First-principles data

Measurements on bulk In2Ge2O7 (C2/m) find a band gap of 4.43 eV. With DFT-PBEsol, we obtain for the (110) surface of thortveitite-type In2Ge2O7 (C2/m) (10.5 Å film) a theoretical band gap of 1.63 eV.
With RPBE+D3, we obtain for a free-standing 2D crystal of BiSbSe3 (R3m) (thickness 1 layer) a theoretical band gap of 0.80 eV.
When bulk HfS2 (P-3m1) is measured, the band gap is 1.96 eV (indirect). Calculations on a free-standing 2D crystal of 1T-hafnium(IV) sulfide (P-3m1) (2-layer stack) with HSE06@PBE yield a theoretical band gap of 2.04 eV.
With DFT-PBE, we obtain for a sheet of TiSnS2Se2 (Cm) (1 layer) a theoretical band gap of 0.00 eV.
With DFT-HSE06, we obtain for a thin film exposing the (110) face of zinc germanium diarsenide (about 8 Å thick, with bismuth in place of the outermost arsenic) a theoretical band gap of 0.62 eV.
Calculations on C2MoSi(11-20) (P3m1) (film 4.6 angstroms in thickness) with DFT-r2SCAN yield a theoretical band gap of 0.00 eV.
Experimentally, LiGaS2 (orthorhombic Pna21) has a band gap of 4.15 eV (single crystal, optical absorption). Calculations on LiGaS2 (R3m) with DFT-PBE yield a theoretical band gap of 0.70 eV.
Calculations on CoPZr2(010) (P2_1/m) (film 5.5 angstroms in thickness) with DFT-PBE yield a theoretical band gap of 0.00 eV.
As measured, bulk PbSe (Fm-3m) has a band gap of 0.27 eV (approximate). With DFT-HSE06, we obtain for B1 lead monoselenide(110) (film 8.8 angstroms in thickness) a theoretical band gap of 1.77 eV.
With DFT-HSE06, we obtain for Pb3HfZrTiO9 (P3m1) a theoretical band gap of 4.08 eV.
With DFT (LDA), we obtain for a free-standing 2D crystal of MoSTe (Cm) (2-layer stack) a theoretical band gap of 0.90 eV.
With HSE06@PBE, we obtain for a free-standing 2D crystal of I3P3Sb4 a theoretical band gap of 0.99 eV.
Calculations on Al2AsSb(11-20) (P3m1) (film 8.4 angstroms in thickness) with DFT-PBEsol yield a theoretical band gap of 1.29 eV.
With DFT-PBE, we obtain for beta-trigermanium tetranitride(0001) (P6_3/m) (film 4.7 angstroms in thickness) a theoretical band gap of 0.34 eV.
Calculations on the (11-20) surface of Ga4C3 (R-3m) (5.1 Å film) with DFT-PBEsol yield a theoretical band gap of 0.00 eV.
Calculations on Ba2FeNiF8 (Cm) with DFT-PBEsol (remark: doubtful) yield a theoretical band gap of 0.00 eV.